{"formula": "NaLiSe", "sg": "F-43m", "case": "(001)-plane biaxial strain: -2.25%", "xc": "PET-OMAD-S+D3(BJ) (machine-learned potential)", "average volume per atom [Å3/atom]": 20.3}
{"formula": "LiMgPt4", "sg": "P-6", "case": "(0001)-plane biaxial strain: +3.6%", "xc": "PBEsol", "unit-cell edge length a [Å]": 4.911, "c lattice constant [Å]": 4.407, "theoretical density [g/cm³]": 14.64, "mean nearest-neighbor separation [Å]": 2.738, "minimum first-shell distance around Mg [Å]": 2.757, "longest center-to-vertex distance in the Mg coordination polyhedron [Å]": 2.835}
{"formula": "Hf2CN", "sg": "C2", "xc": "PBE", "N(E) within ~0.4 eV of EF [states/eV per atom]": 0.232}
{"formula": "Ga2SeS", "sg": "P3m1", "xc": "PBE+D3(BJ)", "average volume per atom [Å3/atom]": 23.2}
{"formula": "ordered Ta0.2Nb0.8N", "sg": "R-3m", "case": "pressurized to 12 GPa", "xc": "PBE", "average volume per atom [Å3/atom]": 10.4}
{"formula": "SnBiF", "sg": "P3m1", "xc": "r2SCAN+rVV10", "remark": "doubtful", "average vF [10⁵ m/s]": 7.521}
{"formula": "CdZnSnO4", "sg": "Pmc21", "xc": "HSE06", "calculated direct band gap [eV]": 1.989}
{"formula": "Ga3AlAs4", "sg": "P3m1", "case": "+1.2% uniaxial strain along [0001]", "xc": "LDA", "strain energy [meV atom⁻¹]": 1.485, "σ (uniaxial, tension positive) [GPa]": 1.786}
{"formula": "cubic KNbO3", "case": "(001)-plane biaxial strain: -2%", "xc": "LAK", "average volume per atom [Å3/atom]": 12.6, "experiment": "unstrained KNbO3 (P4mm): volume = 12.98 Å³/atom (diffraction)"}
{"formula": "Ba2SrZr3O9", "sg": "Cmmm", "xc": "r2SCAN", "E_f [eV/atom]": -3.58}
{"formula": "Ni2GeO4", "sg": "Fd-3m", "case": "+1.6% biaxial strain in the (001) plane", "xc": "PBEsol", "magnetic moment per atom [μB/atom]": 0.57}
{"formula": "ordered Ta0.25Nb0.75W", "sg": "Cmmm", "case": "shear strain of +2.25% between the [001] and [010] directions", "xc": "PBEsol", "N(E) within ~0.2 eV of EF [states/eV per atom]": 0.665, "strain energy [meV atom⁻¹]": 2.939, "shear stress σs [GPa]": 2.540}